Calculated properties

Boltzmann equation in r²SCAN gives monoclinic ScTe2 in No. 12 a relative coherence contribution to the lattice thermal conductivity at 300 K (BTE, r2SCAN) of 1.67 % and a mean phonon Γ/ω (r2SCAN, 300 K) of 1.6 %.
Boltzmann equation in r²SCAN predicts that chalcopyrite BeSiAs2 in I-42d has a relative coherence contribution to the lattice thermal conductivity at 300 K (BTE, r2SCAN) of 0.37 %, an anisotropy factor κ_lat(max)/κ_lat(min) at T = 300 K from the BTE with the r2SCAN meta-GGA of 1.01, a smallest eigenvalue of the κ_L tensor at 300 K (r2SCAN-BTE) of 123.08 W m-1 K-1, a mean phonon Γ/ω (r2SCAN, 300 K) of 0.2 % and a direction-averaged lattice contribution to the thermal conductivity at 300 K from Boltzmann transport theory at the r2SCAN level of 123.60 W m-1 K-1.
Boltzmann equation in r²SCAN gives monoclinic LaPN2 in No. 15 a relative coherence contribution to the lattice thermal conductivity at 300 K (BTE, r2SCAN) of 3.60 %, an anisotropy factor κ_lat(max)/κ_lat(min) at T = 300 K from the BTE with the r2SCAN meta-GGA of 1.50, a smallest eigenvalue of the κ_L tensor at 300 K (r2SCAN-BTE) of 4.14 W m-1 K-1, a mean phonon Γ/ω at 300 K (r2SCAN BTE) of 2.37 % and a direction-averaged lattice contribution to the thermal conductivity at 300 K from Boltzmann transport theory at the r2SCAN level of 4.85 W m-1 K-1.
Boltzmann equation in r²SCAN gives triclinic K2Si4O9 (potassium tetrasilicate) in No. 2 a relative coherence contribution to the lattice thermal conductivity at 300 K (BTE, r2SCAN) of 35.47 %, an anisotropy factor κ_lat(max)/κ_lat(min) at T = 300 K from the BTE with the r2SCAN meta-GGA of 3.03, a smallest principal value of the lattice thermal conductivity tensor at 300 K calculated with the r²SCAN functional of 0.71 W m-1 K-1, a mean phonon Γ/ω at 300 K (r2SCAN BTE) of 5.72 % and a direction-averaged lattice contribution to the thermal conductivity at 300 K from Boltzmann transport theory at the r2SCAN level of 1.42 W m-1 K-1.
Boltzmann equation in r²SCAN+rVV10 predicts that monoclinic Hg2Sn2Sb3As in No. 5 has a relative coherence contribution to the lattice thermal conductivity at 300 K (BTE, r2SCAN) of 8.02 % and a mean phonon Γ/ω at 300 K (r2SCAN BTE) of 3.22 %.
Boltzmann equation in r²SCAN predicts that monoclinic GdNbO4 (gadolinium niobate) in No. 15 has a relative coherence contribution to the lattice thermal conductivity at 300 K (BTE, r2SCAN) of 8.21 % and a mean phonon Γ/ω at 300 K (r2SCAN BTE) of 2.42 %.
Boltzmann equation in r²SCAN+rVV10 gives tetragonal MgCd2ZnSe4 in No. 82 a relative coherence contribution to the lattice thermal conductivity at 300 K (BTE, r2SCAN) of 1.79 %, a κ_L,max/κ_L,min (r2SCAN+vdW, 300 K) of 1.09, a lowest directional κ_L at 300 K (r2SCAN+vdW) of 4.80 W m-1 K-1, a r2SCAN+vdW average phonon linewidth-to-frequency ratio at 300 K of 1.5 % and a direction-averaged lattice contribution to the thermal conductivity at 300 K from Boltzmann transport theory at the r2SCAN level of 5.07 W m-1 K-1.
Boltzmann equation in r²SCAN+rVV10 predicts that rhombohedral ZnAlAsS in No. 160 has a relative coherence contribution to the lattice thermal conductivity at 300 K (BTE, r2SCAN) of 1.00 %, an anisotropy factor κ_lat(max)/κ_lat(min) at T = 300 K from the BTE with the r2SCAN meta-GGA of 1.05, a smallest eigenvalue of the κ_L tensor at 300 K (r2SCAN-BTE) of 18.87 W m-1 K-1, a mean phonon Γ/ω at 300 K (r2SCAN BTE) of 1.00 % and a mean phonon thermal conductivity κ_ph at 300 K calculated using r2SCAN with van der Waals corrections of 19.5 W m-1 K-1.
Boltzmann equation in r²SCAN gives trirutile zinc tantalate a relative coherence contribution to the lattice thermal conductivity at 300 K (BTE, r2SCAN) of 15.18 %, a lattice thermal conductivity anisotropy κ_max/κ_min at 300 K (r2SCAN) of 1.15, a smallest principal value of the lattice thermal conductivity tensor at 300 K calculated with the r²SCAN functional of 4.07 W m-1 K-1, a mean phonon Γ/ω (r2SCAN, 300 K) of 4.2 % and a direction-averaged lattice contribution to the thermal conductivity at 300 K from Boltzmann transport theory at the r2SCAN level of 4.47 W m-1 K-1.
Boltzmann equation in r²SCAN gives Ga2SiTe in I-42d a relative coherence contribution to the lattice thermal conductivity at 300 K (BTE, r2SCAN) of 0.86 %, an anisotropy factor κ_lat(max)/κ_lat(min) at T = 300 K from the BTE with the r2SCAN meta-GGA of 1.12, a smallest eigenvalue of the κ_L tensor at 300 K (r2SCAN-BTE) of 10.89 W m-1 K-1, a mean phonon Γ/ω at 300 K (r2SCAN BTE) of 0.58 % and a direction-averaged lattice contribution to the thermal conductivity at 300 K from Boltzmann transport theory at the r2SCAN level of 11.78 W m-1 K-1.
Boltzmann equation in r²SCAN predicts that orthorhombic Au2O3 (auric oxide) in No. 43 has a relative coherence contribution to the lattice thermal conductivity at 300 K (BTE, r2SCAN) of 1.25 %, an anisotropy factor κ_lat(max)/κ_lat(min) at T = 300 K from the BTE with the r2SCAN meta-GGA of 2.67, a smallest eigenvalue of the κ_L tensor at 300 K (r2SCAN-BTE) of 19.14 W m-1 K-1, a mean phonon Γ/ω at 300 K (r2SCAN BTE) of 0.62 % and a Tr(κ_L)/3 (r2SCAN, T = 300 K) of 36.28 W m-1 K-1.
As measured, Sb2Te3 (R-3m) has a thermal conductivity of 2.5 W/(m K) (approximate value). Boltzmann equation in r²SCAN+rVV10 predicts that tellurantimony (antimony(III) telluride) has a relative coherence contribution to the lattice thermal conductivity at 300 K (BTE, r2SCAN) of 9.69 %, a κ_L,max/κ_L,min (r2SCAN+vdW, 300 K) of 2.85, a smallest eigenvalue of the κ_L tensor at 300 K (r2SCAN-BTE) of 0.72 W m-1 K-1, a r2SCAN+vdW average phonon linewidth-to-frequency ratio at 300 K of 3.2 % and a direction-averaged lattice contribution to the thermal conductivity at 300 K from Boltzmann transport theory at the r2SCAN level of 1.61 W m-1 K-1.
Measurements on ScBO3 (R-3c) find a thermal conductivity of 23 W/(m K) (along c, 300 K, absolute steady-state longitudinal heat flow). Boltzmann equation in r²SCAN gives calcite-type scandium borate in No. 167 a relative coherence contribution to the lattice thermal conductivity at 300 K (BTE, r2SCAN) of 2.29 %, an anisotropy factor κ_lat(max)/κ_lat(min) at T = 300 K from the BTE with the r2SCAN meta-GGA of 1.07, a smallest eigenvalue of the κ_L tensor at 300 K (r2SCAN-BTE) of 17.13 W m-1 K-1, a mean phonon Γ/ω (r2SCAN, 300 K) of 1.1 % and a direction-averaged lattice contribution to the thermal conductivity at 300 K from Boltzmann transport theory at the r2SCAN level of 17.94 W m-1 K-1.
Boltzmann equation in r²SCAN gives ScGaO3 in P63cm a relative coherence contribution to the lattice thermal conductivity at 300 K (BTE, r2SCAN) of 6.24 %, an anisotropy factor κ_lat(max)/κ_lat(min) at T = 300 K from the BTE with the r2SCAN meta-GGA of 1.04, a smallest principal value of the lattice thermal conductivity tensor at 300 K calculated with the r²SCAN functional of 12.85 W m-1 K-1, a mean phonon Γ/ω at 300 K (r2SCAN BTE) of 1.74 % and a direction-averaged lattice contribution to the thermal conductivity at 300 K from Boltzmann transport theory at the r2SCAN level of 13.03 W m-1 K-1.
Boltzmann equation in r²SCAN gives rhombohedral ordered ZnSe0.8S0.2 in No. 160 a relative coherence contribution to the lattice thermal conductivity at 300 K (BTE, r2SCAN) of 1.00 %, an anisotropy factor κ_lat(max)/κ_lat(min) at T = 300 K from the BTE with the r2SCAN meta-GGA of 1.17, a smallest eigenvalue of the κ_L tensor at 300 K (r2SCAN-BTE) of 13.37 W m-1 K-1, a mean phonon Γ/ω at 300 K (r2SCAN BTE) of 1.30 %, a direction-averaged lattice contribution to the thermal conductivity at 300 K from Boltzmann transport theory at the r2SCAN level of 14.89 W m-1 K-1 and a mean phonon thermal conductivity κ_ph at 300 K and 20 nm grain size calculated with the r2SCAN functional of 3.04 W m-1 K-1.
Boltzmann equation in r²SCAN+rVV10 predicts that monoclinic CuIn5Te8 in No. 5 has a relative coherence contribution to the lattice thermal conductivity at 300 K (BTE, r2SCAN) of 2.49 %, a κ_L,max/κ_L,min (r2SCAN+vdW, 300 K) of 1.04, a lowest directional κ_L at 300 K (r2SCAN+vdW) of 2.76 W m-1 K-1, a r2SCAN+vdW average phonon linewidth-to-frequency ratio at 300 K of 1.4 % and a direction-averaged lattice contribution to the thermal conductivity at 300 K from Boltzmann transport theory at the r2SCAN level of 2.82 W m-1 K-1.
Boltzmann equation in r²SCAN gives triclinic Ga2GeO5 in No. 2 a relative coherence contribution to the lattice thermal conductivity at 300 K (BTE, r2SCAN) of 6.30 %, an anisotropy factor κ_lat(max)/κ_lat(min) at T = 300 K from the BTE with the r2SCAN meta-GGA of 1.40, a smallest eigenvalue of the κ_L tensor at 300 K (r2SCAN-BTE) of 8.19 W m-1 K-1, a mean phonon Γ/ω at 300 K (r2SCAN BTE) of 1.68 %, a direction-averaged lattice contribution to the thermal conductivity at 300 K from Boltzmann transport theory at the r2SCAN level of 9.72 W m-1 K-1 and a mean phonon thermal conductivity κ_ph at 300 K and 20 nm grain size calculated with the r2SCAN functional of 2.98 W m-1 K-1.
In experiments on AlN (P63mc), the thermal conductivity is 260 W/(m K) (ceramic, >99.8% purity). Boltzmann equation in r²SCAN predicts that wurtzite aluminum nitride in No. 186 has a relative coherence contribution to the lattice thermal conductivity at 300 K (BTE, r2SCAN) of 0.00 %, an anisotropy factor κ_lat(max)/κ_lat(min) at T = 300 K from the BTE with the r2SCAN meta-GGA of 1.12, a smallest eigenvalue of the κ_L tensor at 300 K (r2SCAN-BTE) of 311.57 W m-1 K-1, a mean phonon Γ/ω at 300 K (r2SCAN BTE) of 0.20 % and a Tr(κ_L)/3 (r2SCAN, T = 300 K) of 336.94 W m-1 K-1.
Boltzmann equation in r²SCAN gives cubic Y3ScO6 in No. 206 a relative coherence contribution to the lattice thermal conductivity at 300 K (BTE, r2SCAN) of 8.41 %, an anisotropy factor κ_lat(max)/κ_lat(min) at T = 300 K from the BTE with the r2SCAN meta-GGA of 1.00, a smallest eigenvalue of the κ_L tensor at 300 K (r2SCAN-BTE) of 8.89 W m-1 K-1, a mean phonon Γ/ω at 300 K (r2SCAN BTE) of 1.72 % and a Tr(κ_L)/3 (r2SCAN, T = 300 K) of 8.89 W m-1 K-1.
Boltzmann equation in r²SCAN+rVV10 predicts that cubic ordered InAs0.75P0.25 in No. 215 has a relative coherence contribution to the lattice thermal conductivity at 300 K (BTE, r2SCAN) of 0.68 %, an anisotropy factor κ_lat(max)/κ_lat(min) at T = 300 K from the BTE with the r2SCAN meta-GGA of 1.00, a smallest eigenvalue of the κ_L tensor at 300 K (r2SCAN-BTE) of 29.28 W m-1 K-1, a mean phonon Γ/ω at 300 K (r2SCAN BTE) of 0.91 % and a mean phonon thermal conductivity κ_ph at 300 K calculated using r2SCAN with van der Waals corrections of 29.28 W m-1 K-1.
Boltzmann equation in r²SCAN gives triclinic CuIn3Se5 in No. 1 a relative coherence contribution to the lattice thermal conductivity at 300 K (BTE, r2SCAN) of 2.78 %, an anisotropy factor κ_lat(max)/κ_lat(min) at T = 300 K from the BTE with the r2SCAN meta-GGA of 1.30, a smallest principal value of the lattice thermal conductivity tensor at 300 K calculated with the r²SCAN functional of 2.67 W m-1 K-1, a mean phonon Γ/ω at 300 K (r2SCAN BTE) of 2.15 % and a direction-averaged lattice contribution to the thermal conductivity at 300 K from Boltzmann transport theory at the r2SCAN level of 3.11 W m-1 K-1.
Boltzmann equation in r²SCAN gives trirutile zinc antimonate a relative coherence contribution to the lattice thermal conductivity at 300 K (BTE, r2SCAN) of 1.85 %, an anisotropy factor κ_lat(max)/κ_lat(min) at T = 300 K from the BTE with the r2SCAN meta-GGA of 1.05, a smallest eigenvalue of the κ_L tensor at 300 K (r2SCAN-BTE) of 18.99 W m-1 K-1, a mean phonon Γ/ω (r2SCAN, 300 K) of 1.0 % and a Tr(κ_L)/3 (r2SCAN, T = 300 K) of 19.28 W m-1 K-1.
Boltzmann equation in r²SCAN+rVV10 gives KTiPSe5 in C2/m a relative coherence contribution to the lattice thermal conductivity at 300 K (BTE, r2SCAN) of 20.87 %, an anisotropy factor κ_lat(max)/κ_lat(min) at T = 300 K from the BTE with the r2SCAN meta-GGA of 2.35, a smallest eigenvalue of the κ_L tensor at 300 K (r2SCAN-BTE) of 0.40 W m-1 K-1, a mean phonon Γ/ω at 300 K (r2SCAN BTE) of 5.44 % and a direction-averaged lattice contribution to the thermal conductivity at 300 K from Boltzmann transport theory at the r2SCAN level of 0.61 W m-1 K-1.
Boltzmann equation in r²SCAN gives tetragonal Ba2CaWO6 (barium calcium tungstate) in No. 87 a relative coherence contribution to the lattice thermal conductivity at 300 K (BTE, r2SCAN) of 22.59 %, an anisotropy factor κ_lat(max)/κ_lat(min) at T = 300 K from the BTE with the r2SCAN meta-GGA of 1.03, a smallest principal value of the lattice thermal conductivity tensor at 300 K calculated with the r²SCAN functional of 1.45 W m-1 K-1, a mean phonon Γ/ω at 300 K (r2SCAN BTE) of 5.00 % and a direction-averaged lattice contribution to the thermal conductivity at 300 K from Boltzmann transport theory at the r2SCAN level of 1.46 W m-1 K-1.
Experimentally, Be2C (Fm-3m) has a thermal conductivity of 21 W/(m K) (CaF2 type). Boltzmann equation in r²SCAN+rVV10 gives cubic Be2C (beryllium carbide) in No. 225 a relative coherence contribution to the lattice thermal conductivity at 300 K (BTE, r2SCAN) of 0.69 %, an anisotropy factor κ_lat(max)/κ_lat(min) at T = 300 K from the BTE with the r2SCAN meta-GGA of 1.00, a smallest eigenvalue of the κ_L tensor at 300 K (r2SCAN-BTE) of 110.95 W m-1 K-1, a mean phonon Γ/ω at 300 K (r2SCAN BTE) of 0.45 % and a direction-averaged lattice contribution to the thermal conductivity at 300 K from Boltzmann transport theory at the r2SCAN level of 110.95 W m-1 K-1.
Boltzmann equation in r²SCAN+rVV10 gives triclinic InSe3 in No. 1 a relative coherence contribution to the lattice thermal conductivity at 300 K (BTE, r2SCAN) of 5.25 %, an anisotropy factor κ_lat(max)/κ_lat(min) at T = 300 K from the BTE with the r2SCAN meta-GGA of 4.04, a smallest eigenvalue of the κ_L tensor at 300 K (r2SCAN-BTE) of 0.51 W m-1 K-1 and a mean phonon Γ/ω at 300 K (r2SCAN BTE) of 2.21 %.
Boltzmann equation in r²SCAN predicts that Sr4Ti5Si4O22 in C2/m has a relative coherence contribution to the lattice thermal conductivity at 300 K (BTE, r2SCAN) of 20.10 %, an anisotropy factor κ_lat(max)/κ_lat(min) at T = 300 K from the BTE with the r2SCAN meta-GGA of 1.80, a smallest eigenvalue of the κ_L tensor at 300 K (r2SCAN-BTE) of 3.08 W m-1 K-1, a mean phonon Γ/ω at 300 K (r2SCAN BTE) of 2.50 % and a Tr(κ_L)/3 (r2SCAN, T = 300 K) of 4 W m-1 K-1.
Boltzmann equation in r²SCAN predicts that Sr3(BO3)2 in R-3c has a relative coherence contribution to the lattice thermal conductivity at 300 K (BTE, r2SCAN) of 37.29 %, an anisotropy factor κ_lat(max)/κ_lat(min) at T = 300 K from the BTE with the r2SCAN meta-GGA of 1.03, a smallest eigenvalue of the κ_L tensor at 300 K (r2SCAN-BTE) of 1.27 W m-1 K-1, a mean phonon Γ/ω (r2SCAN, 300 K) of 4.5 % and a direction-averaged lattice contribution to the thermal conductivity at 300 K from Boltzmann transport theory at the r2SCAN level of 1.29 W m-1 K-1.
Boltzmann equation in r²SCAN gives hexagonal Ca3(BO3)As in No. 194 a relative coherence contribution to the lattice thermal conductivity at 300 K (BTE, r2SCAN) of 8.58 %, a lattice thermal conductivity anisotropy κ_max/κ_min at 300 K (r2SCAN) of 1.11, a smallest principal value of the lattice thermal conductivity tensor at 300 K calculated with the r²SCAN functional of 3.05 W m-1 K-1, a mean phonon Γ/ω (r2SCAN, 300 K) of 2.7 % and a direction-averaged lattice contribution to the thermal conductivity at 300 K from Boltzmann transport theory at the r2SCAN level of 3.16 W m-1 K-1.
Boltzmann equation in r²SCAN+rVV10 gives monoclinic Te2O5 (ditellurium pentoxide) in No. 4 a relative coherence contribution to the lattice thermal conductivity at 300 K (BTE, r2SCAN) of 2.94 %, an anisotropy factor κ_lat(max)/κ_lat(min) at T = 300 K from the BTE with the r2SCAN meta-GGA of 3.18, a smallest eigenvalue of the κ_L tensor at 300 K (r2SCAN-BTE) of 3.08 W m-1 K-1, a mean phonon Γ/ω at 300 K (r2SCAN BTE) of 1.49 % and a direction-averaged lattice contribution to the thermal conductivity at 300 K from Boltzmann transport theory at the r2SCAN level of 6.97 W m-1 K-1.
Boltzmann equation in r²SCAN predicts that cubic HoN (holmium mononitride) in No. 225 has a relative coherence contribution to the lattice thermal conductivity at 300 K (BTE, r2SCAN) of 1.00 %, an anisotropy factor κ_lat(max)/κ_lat(min) at T = 300 K from the BTE with the r2SCAN meta-GGA of 1.00, a smallest eigenvalue of the κ_L tensor at 300 K (r2SCAN-BTE) of 21.40 W m-1 K-1, a mean phonon Γ/ω at 300 K (r2SCAN BTE) of 1.70 % and a Tr(κ_L)/3 (r2SCAN, T = 300 K) of 21.4 W m-1 K-1.
Boltzmann equation in r²SCAN predicts that Zn2SiS4 in I-42m has a relative coherence contribution to the lattice thermal conductivity at 300 K (BTE, r2SCAN) of 0.74 %, an anisotropy factor κ_lat(max)/κ_lat(min) at T = 300 K from the BTE with the r2SCAN meta-GGA of 1.38, a smallest eigenvalue of the κ_L tensor at 300 K (r2SCAN-BTE) of 11.87 W m-1 K-1, a mean phonon Γ/ω at 300 K (r2SCAN BTE) of 1.56 % and a Tr(κ_L)/3 (r2SCAN, T = 300 K) of 13.4 W m-1 K-1.